- rock-salt europium monoxide: r2SCAN+D4 volume 15.9 Å³ per atom [experiment: volume = 17.01 Å³/atom (diffraction)]
- zirconium tungstate (ZrW2O8) (P2_13): revPBE volume 18.5 Å³ per atom [experiment: volume = 17.44 Å³/atom (diffraction)]